Computed values

We ran rVV10 on V2Re2S3Te5 (P3m1) and found that its near-Fermi-level density of states (DOS, window half-width ≈ 0.4 eV) is 0.699 states/eV per atom and its spin polarisation near the Fermi level is -3.89 %.
When titanite-type CaSi$_{2}$O$_{5}$ (C2/c) is calculated with PBEsol (remark: doubtful), the reciprocal of the direction-averaged inverse hole effective mass is 2.408 m_0.
When CrNi$_{6}$Al (P4/mmm) (at the lattice parameters of CrNi$_{6}$Sn) is calculated with MS0, the theoretical bandgap energy is 0.00 eV.
When Ar (Fm-3m) is measured, the electron mass is 0.45 m_e (solid, from Wannier series of CH3I impurity, impurity exciton spectra). We ran HSE06+D3 on fcc argon (Fm$\bar{3}$m) and found that its m$_{e}$* is 0.60 m_0.
Experimentally, CCl2OS (P21/c) has a volume of 22.16 Å³/atom (130 K, diffraction). We ran vdW-DF2 on CCl2OS (P21/c) and found that its volume per atom is 21.8 Å³/atom.
We ran PBEsol on VCoGe (Pnma) (-2.4% biaxial (001) strain at constant perpendicular cell length) and found that its E$_{strained}$ − E$_{unstrained}$ is 22.40 meV/atom and its average in-plane stress (tensile positive) is -12.53 GPa.
We ran rev-vdW-DF2 on TiSn2Se3S3 (R3) and found that its ΔH$_{f}$ is -0.65 eV/atom.
When MnNi$_{4}$ (I4/m) is calculated with PBEsol, the ΔH$_{f}$ is -0.03 eV/atom.
When DyCuPb (P6$_{3}$mc) is calculated with HSE12 (remark: doubtful: the cell isn't fully relaxed), the theoretical bandgap energy is 0.00 eV.
We ran LDA on gamma-MoNi$_{3}$ (+2.4% biaxial (001) strain at constant perpendicular cell length) and found that its near-Fermi-level density of states (DOS, window half-width ≈ 0.2 eV) is 0.859 states/eV per atom.
We ran HSE06 on Mg$_{2}$CdZn$_{2}$Se$_{5}$ (I$\bar{4}$m2) and found that its theoretical E$_{g}$ (direct) is 2.464 eV.
When Sr$_{2}$MgSe$_{3}$ (P$\bar{3}$m1) (at the lattice parameters of Sr$_{2}$MgS$_{3}$) is calculated with r2SCAN, the θ$_{D}$ from elastic constants is 321.9 K.
We ran PBEsol on MgTa2S4 (Imm2) (at 4 GPa) and found that its volume per atom is 17.3 Å³/atom.
When MgVSe$_{2}$ (C2/m) is calculated with MS-PBEl, the m$_{e}$* is 1.02 m_0.
When MoTiSe$_{4}$ (C2/m) (at the lattice parameters of HfTiSe$_{4}$) is calculated with r²SCAN+rVV10, the near-Fermi-level density of states (DOS, window half-width ≈ 0.2 eV) is 0.346 states/eV per atom, the spin polarisation near the Fermi level is 89.74 % and the largest on-site spin moment is 1.828 μ_B.
We ran HSE06 on Au$_{3}$In$_{2}$ (P$\bar{3}$m1) (remark: doubtful: it includes the strain energy of another functional's geometry) and found that its ΔH$_{f}$ is -0.20 eV/atom.
When Ag$_{4}$Cl$_{2}$IBr (Aem2) is calculated with PBEsol, the m$_{e}$* is 0.20 m_0.
When UAsTe (P4/nmm) is calculated with PET-OMat-S (machine-learned potential), the single-crystal elastic constant C44 is 40.16 GPa, the ν$_{VRH}$ is 0.286, the longitudinal acoustic velocity (polycrystalline average) is 3.416 km/s, the polycrystalline transverse sound velocity is 1.871 km/s and the θ$_{D}$ from elastic constants is 211.7 K.
When Cs$_{2}$Cu$_{2}$Cd$_{2}$Se$_{3}$S (Cm) (+0.75% [100] uniaxial strain) is calculated with mBJ, the theoretical E$_{g}$ (direct) is 2.354 eV.
As measured, InS (Pnnm) has a smallest direct gap of 2.44 eV (single crystal, 300 K, optical measurements). We ran LDA on indium monosulfide (Pnnm) and found that its theoretical E$_{g}$ (direct) is 1.675 eV.
When Ru2CoPt4Cu (P4/mmm) (-1% biaxial strain in the (001) plane) is calculated with r2SCAN, the theoretical bandgap energy is 0.00 eV.
Measurements on unstrained La2Si2O7 (P-1) find a volume of 13.17 Å³/atom (diffraction). When H-type lanthanum disilicate (-0.75% [010] uniaxial strain) is calculated with PET-MAD-S 1.6 (machine-learned potential), the volume per atom is 13.1 Å³/atom.
We ran r²SCAN+SOC on Ta$_{3}$ZnN (Cmcm) (at 6 GPa) and found that its near-Fermi-level density of states (DOS, window half-width ≈ 0.2 eV) is 0.314 states/eV per atom.
When W$_{2}$S$_{3}$Se (Cm) (+2.4% (100) biaxial strain) is calculated with GW (G₀W₀@PBEsol), the theoretical E$_{g}$ (direct) is 1.965 eV.
When Mg$_{4}$Sn$_{3}$ (Immm) is calculated with HSE06, the volume per atom is 23.4 Å³/atom.
Measurements on SiCl4 (phase not stated) find a density of 1.9 g/cm³ (solid). When silicon tetrachloride (I$\bar{4}$3m) is calculated with HSE06+D3, the a-axis length is 7.158 Å, the volumetric mass density is 1.538 g/cc, the avg. NN distance r$_{NN}$ is 2.016 Å, the shortest Cl–neighbor distance in the first coordination shell is 2.016 Å and the longest Cl–neighbour distance in the first coordination sphere is 2.016 Å.
When BaBiS$_{3}$ (P$\bar{1}$) is calculated with MACE-MPA-0 (machine-learned potential), the bulk modulus B$_{0}$ is 40 GPa.
When TaNbVWTe8 (Cm) (+1.5% biaxial strain in the (100) plane) is calculated with r²SCAN+rVV10, the longest V–neighbour distance in the first coordination sphere is 2.754 Å and the out-of-plane strain normal to (100) is -1.926 %.
When ZrTaNb6 (Amm2) (+3.6% shear strain between [001] and [010]) is calculated with HSE06, the near-Fermi-level density of states (DOS, window half-width ≈ 0.2 eV) is 1.088 states/eV per atom, the E$_{strained}$ − E$_{unstrained}$ is 1.930 meV/atom and the tangential stress is 0.988 GPa.
In experiments on Cu (Fm-3m), the bulk modulus is 131 GPa. We ran PBEsol on Cu (Fm-3m) and found that its bulk modulus B$_{0}$ is 166 GPa.
When La$_{4}$Se$_{3}$ (R$\bar{3}$m) is calculated with vdW-DF, the ΔH$_{f}$ is -1.66 eV/atom.
We ran PBEsol on Mg$_{2}$ZnHg$_{3}$O$_{6}$ (C2/m) and found that its volume per atom is 13.3 Å³/atom.